{"compound": "Na2S", "space_group": "P21/m", "method": "r2SCAN meta-GGA", "V/N [Å^3/atom]": 21.1, "measured": "Na2S (Fm-3m): volume = 23.39 Å³/atom (diffraction)"}
{"compound": "Rh2MnSi", "space_group": "R-3m", "method": "r2SCAN meta-GGA", "V/N [Å^3/atom]": 13.3}
{"compound": "SrCrO3", "space_group": "P4/mmm", "method": "r2SCAN meta-GGA", "V/N [Å^3/atom]": 11.1}
{"compound": "Zr2FeH5", "space_group": "Cmcm", "method": "r2SCAN meta-GGA", "V/N [Å^3/atom]": 8.6}
{"compound": "Co9S8", "space_group": "Fm-3m", "method": "r2SCAN meta-GGA", "V/N [Å^3/atom]": 13.5, "measured": "volume = 14.39 Å³/atom (diffraction)"}
{"compound": "CaSnO2F2", "space_group": "P21/c", "method": "r2SCAN+rVV10", "V/N [Å^3/atom]": 13.4}
{"compound": "YMn2Co2", "space_group": "I4/mmm", "method": "DFT (PBE)", "V/N [Å^3/atom]": 15.2}
{"compound": "YAcNi2O5", "space_group": "P4/mmm", "method": "r2SCAN+U+rVV10", "V/N [Å^3/atom]": 12.0}
{"compound": "CsLuHgTe3", "space_group": "Cmcm", "method": "r2SCAN meta-GGA", "V/N [Å^3/atom]": 37.4}
{"compound": "BaO", "space_group": "F-43m", "method": "r2SCAN meta-GGA", "V/N [Å^3/atom]": 26.0}
{"compound": "Li3MgOsO5", "space_group": "C2/c", "method": "r2SCAN meta-GGA", "V/N [Å^3/atom]": 8.9}
{"compound": "Th3P4-type Ti3N4", "method": "r2SCAN meta-GGA", "V/N [Å^3/atom]": 9.1}
{"compound": "CaNiN", "space_group": "P42/mmc", "method": "DFT (PBE)", "V/N [Å^3/atom]": 14.9, "measured": "volume = 14.98 Å³/atom (diffraction)"}
{"compound": "ThMn2BiN", "space_group": "Cmcm", "method": "r2SCAN+rVV10", "V/N [Å^3/atom]": 20.4}
{"compound": "NiVO3", "space_group": "I4mm", "method": "r2SCAN meta-GGA", "V/N [Å^3/atom]": 13.6}
{"compound": "NaSiB", "space_group": "P4/nmm", "method": "DFT (PBE)", "V/N [Å^3/atom]": 17.1}
{"compound": "NaMnF3", "space_group": "R3m", "method": "r2SCAN+U", "V/N [Å^3/atom]": 14.2, "measured": "NaMnF3 (Pnma): volume = 12.76 Å³/atom (diffraction)"}
{"compound": "RuTaO4", "space_group": "Cmmm", "method": "r2SCAN meta-GGA", "V/N [Å^3/atom]": 11.3}
{"compound": "Ta4C2PS2", "space_group": "P63/mmc", "method": "r2SCAN+rVV10", "V/N [Å^3/atom]": 14.8}
{"compound": "KNaAs2Te2O12", "space_group": "P2", "method": "r2SCAN+rVV10", "V/N [Å^3/atom]": 13.4}
{"compound": "Hf2ZrB6", "space_group": "P63/mmc", "method": "r2SCAN meta-GGA", "V/N [Å^3/atom]": 10.0}
{"compound": "TiCl3", "space_group": "C2/c", "method": "r2SCAN+U+rVV10", "V/N [Å^3/atom]": 24.1, "measured": "volume = 23.45 Å³/atom (diffraction)"}
{"compound": "CuCr2Se4", "space_group": "P-3m1", "method": "r2SCAN meta-GGA", "V/N [Å^3/atom]": 19.9, "measured": "CuCr2Se4 (Fd-3m): volume = 19.72 Å³/atom (293 K, diffraction)"}
{"compound": "ThMoPd6", "space_group": "P63/mmc", "method": "r2SCAN meta-GGA", "V/N [Å^3/atom]": 16.8}